First-principles data

Compound, Space group, Case, Theory, Remark, Result, expt.
YScO3 (yttrium scandium oxide), "P3m1, No. 156", "(11-20) surface plane, 3.5-Å-thick slab", DFT-PBEsol, doubtful: it includes the strain energy of another functional's geometry, surface energy 1.23 J/m², -
CoAuSi2 (cobalt gold silicide), "Pmc21, No. 26", -, PET-OMat-S (machine-learned potential), without LO-TO splitting, highest zone-center phonon 372 cm⁻¹, -
NiAs-type MnSb, -, "(11-20) surface plane, 4.1-Å-thick slab", DFT-PBE, -, work function 4.45 eV, -
alpha-Mg3Bi2, P-3m1, "(11-20) surface, 7.0 Å film", DFT-PBE, "doubtful: the k-points may have missed a band edge, or a crossing of bands", electron affinity 3.96 eV, -
alpha-Fe, -, "(001) surface plane, 18.4-Å-thick slab", DFT (LDA), doubtful: it includes the strain energy of another functional's geometry, surface energy 3.54 J/m², "Fe (bcc, Im-3m): mean surface energy = 2.1 J/m²"
intermetallic CoNiAl2, "P21, No. 4", "(100) surface plane, 4.6-Å-thick slab", MEAM (force field), -, surface energy 1.44 J/m², -
YTiGe, P4/nmm, "(100) surface, 10.0 Å film", DFT-PBE, -, density of states within about 0.2 eV of the Fermi level 1.287 states/eV per atom, -
InS (indium sulfide), "P63/mmc, No. 194", "free-standing 2D crystal, number of layers: 1", PET-OMAD-S+D3(BJ) (machine-learned potential), -, cleavage energy 0.46 J/m², -
Ga3AlN4 (gallium aluminum nitride), "P3m1, No. 156", "neutral aluminum antisite on the gallium site (site 3 of 3), supercell of 32 atoms", HSE06@PBE, -, calculated widest gap near the Fermi level 4.001 eV; calculated gap between filled and empty levels 4.001 eV, "Al0.25Ga0.75N (alloy, amorphous): optical gap = 4.1 eV (film, from transmission cutoff near 300 nm, UV-visible transmission)"
diamond cubic Sn, -, "(311) surface plane, H-terminated 11.8 Å slab", DFT-PBE, -, calculated smallest direct gap 0.318 eV, "bulk Sn (α, Fd-3m): band gap = 0.0 eV (0 K)"
LaSO, "Cmce, No. 64", -, SCAN, -, calculated widest gap near the Fermi level 1.884 eV; calculated gap between filled and empty levels 1.884 eV, "optical gap = 2.56 eV (the onset of absorption within the sulphur pairs, at an unstated temperature, by diffuse reflectance, on a powder)"
AlB2N3, "Cm, No. 8", "(010) surface plane, 7.9-Å-thick slab", HSE06@PBE, -, ionization energy 5.97 eV, -
intermetallic HfZrVRe3, "P63mc, No. 186", -, DFT-PBE, -, formation energy -0.40 eV per atom, -
SnPtS4, P3m1, "In substituting for Sn (site 1 of 2), 1 in 6", DFT (LDA), doubtful: it includes the strain energy of another functional's geometry, substitution energy 0.35 eV, -
intermetallic NiAl5, "C2/m, No. 12", "(100) surface plane, 13.3-Å-thick slab", DFT-PBEsol, -, work function 4.17 eV, -
C, R-3m, "sheet, 1 layer", hybrid DFT (HSE06), doubtful, work function 4.29 eV, "C (graphene, P63/mmc): work function = 4.39 eV (monolayer, threshold X-PEEM)"
TiNb2N3 (titanium niobium nitride), "P21/m, No. 11", "vanadium substituting for titanium, 1/4 substitution", DFT-PBEsol, -, substitution energy 1.33 eV, -
CdHgZn2S4 (cadmium mercury zinc sulfide), "Cm, No. 8", "(010) surface plane, 5.9-Å-thick slab", DFT-PBEsol, -, electron affinity 4.04 eV, -
BiSbSeTe2, P1, "neutral Sb vacancy (next to 4 Se and 2 Te), 30-atom cell", PBE+D3(BJ), -, mean outward shift of the defect site's first shell of neighbours 0.159 Å; largest shift of a host atom 0.890 Å, -
2H-WSSe, "P63mc, No. 186", "free-standing 2D crystal, number of layers: 1", HSE06@PBE, doubtful, electron affinity 2.90 eV, -
SnSiO4, "P21212, No. 18", "(010) surface plane, 7.4-Å-thick slab", DFT (LDA), -, electron affinity 5.66 eV, -
B1 LaSe, -, "neutral selenium vacancy, supercell size: 32 atoms, chemical potential limit: Se-rich", DFT-PBE, -, formation energy 4.40 eV, -
intermetallic LaPt5, "P6/mmm, No. 191", -, DFT (r2SCAN), -, density of states within about 0.4 eV of the Fermi level 0.589 states/eV per atom, -
Cd2TeSe, "P-4m2, No. 115", -, bond-order (force field), -, volume 30.6 Å³ per atom, -